First-principles data

r2SCAN meta-GGA run on MnCoAs (space group P-62m) finished: volume = 13.2 Å³ per atom
r2SCAN meta-GGA run on Yb4Ni6Al23 (space group C2/m) finished: volume = 16.1 Å³ per atom; vs measured: volume = 16.36 Å³/atom (diffraction)
r2SCAN+rVV10 run on C5H13NO7 (space group P21) finished: volume = 8.0 Å³ per atom; vs measured: volume = 8.33 Å³/atom (120 K, diffraction)
r2SCAN meta-GGA run on Hf2ZrAs2 (space group P4/mbm) finished: volume = 19.0 Å³ per atom
r2SCAN meta-GGA run on La2NiPd (space group P21/m) finished: volume = 24.2 Å³ per atom
r2SCAN meta-GGA run on Rb2GaNp3O12 (space group R-3m) finished: volume = 17.0 Å³ per atom
r2SCAN meta-GGA run on ScZrRuZn (space group P4mm) finished: volume = 17.7 Å³ per atom
r2SCAN meta-GGA run on Er2Ni12P7 (space group P-6) finished: volume = 12.1 Å³ per atom
r2SCAN+rVV10 run on Cs2LaCuCl6 (space group Fm-3m) finished: volume = 29.4 Å³ per atom
r2SCAN+rVV10 run on C9H10AsNO4 (space group P-1) finished: volume = 9.7 Å³ per atom
r2SCAN meta-GGA run on švenekite (calcium dihydrogen arsenate) finished: volume = 10.9 Å³ per atom; vs measured: volume = 10.99 Å³/atom (diffraction)
r2SCAN meta-GGA run on TiPtZn (space group P-3m1) finished: volume = 15.2 Å³ per atom
r2SCAN+rVV10 run on C28H28MnN6O12 (space group P-1) finished: volume = 9.2 Å³ per atom
r2SCAN meta-GGA run on Tl2ErF5 (space group Immm) finished: volume = 20.0 Å³ per atom
r2SCAN+rVV10 run on K2UNp2S6 (space group C2/m) finished: volume = 29.1 Å³ per atom
r2SCAN meta-GGA run on Mg8Pd2Zn (space group Cm) finished: volume = 19.0 Å³ per atom
r2SCAN meta-GGA run on Ta2VRu3 (space group Cmmm) finished: volume = 15.0 Å³ per atom
r2SCAN meta-GGA run on TcOs (space group P-6m2) finished: volume = 14.1 Å³ per atom
r2SCAN meta-GGA run on Li4MgRh3O8 (space group R-3m) finished: volume = 9.2 Å³ per atom
r2SCAN meta-GGA run on CrMnFeAs (space group F-43m) finished: volume = 12.7 Å³ per atom
r2SCAN+rVV10 run on C12H14N2NiO4 (space group C2/c) finished: volume = 9.3 Å³ per atom
r2SCAN meta-GGA run on LaBiO4 (space group I41/a) finished: volume = 15.0 Å³ per atom
r2SCAN meta-GGA run on Ni12Cu3Zn (space group P4/mmm) finished: volume = 10.8 Å³ per atom
r2SCAN meta-GGA run on CeMn2Al10 (space group Cmcm) finished: volume = 16.3 Å³ per atom